DFT results

When AlAs (F-43m) is measured, the volume is 22.67 Å³/atom (diffraction).
Q: What does vdW-DF2 give for cubic AlAs?
A: The mean atomic volume is 25 Å³ per atom.

Measurements on KH3Se2O6 (Pbcn) find an optical gap of 4.9 eV (single crystal, 298 K, approximate value, optical absorption edge).
Q: What does HISS give for KH3Se2O6 (space group Pbcn) (geometry from r2SCAN plus rVV10 nonlocal correlation)?
A: The computed bandgap is 6.8 eV.

As measured, Li2B4O7 (I41cd) has a = 9.475, c = 10.283 Å (single crystal).
Q: What does rev-vdW-DF2 give for Li2B4O7 (space group I4_1cd)?
A: The unit-cell edge length a is 9.476 Å and the cell length c is 10.407 Å.

Q: What does r2SCANh give for PtSe2 (space group P-3m1) (remark: the highest polar mode's)?
A: The zone-center TO phonon frequency is 237 1/cm.

As measured, GaF3 (R-3c) has a formation enthalpy of -1174.9 kJ/mol (298.15 K).
Task: estimate the MACE-MPA-0 (a learned potential that was trained on PBE), at its own relaxed structure and not DFT's result for GaF3 (space group R-3c).
Answer: formation enthalpy -2.6 eV per atom

Task: estimate the LAK result for AlB2-type YB2.
Answer: formation enthalpy -0.6 eV per atom

In the lab, Mn3Ge (P63/mmc) shows an ordered moment of 2.2 μB (for Mn, give or take 0.1, at 10 K, by polarised neutron diffraction, on a single crystal).
Task: estimate the HSEsol result for D019 Mn3Ge.
Answer: spin moment per Mn atom 4.20 μB

Experimentally, Tl2BiP2S7 (C2/c) has a volume of 25.30 Å³/atom (175 K, diffraction).
Q: What does optB88-vdW give for Tl2BiP2S7 (space group C2/c)?
A: The mean atomic volume is 26 Å³ per atom.